* cupric oxide (CuO) in I41/a: r2SCAN volume 10.0 Å³ per atom; vs measured: CuO (C2/c): volume = 10.13 Å³/atom (diffraction)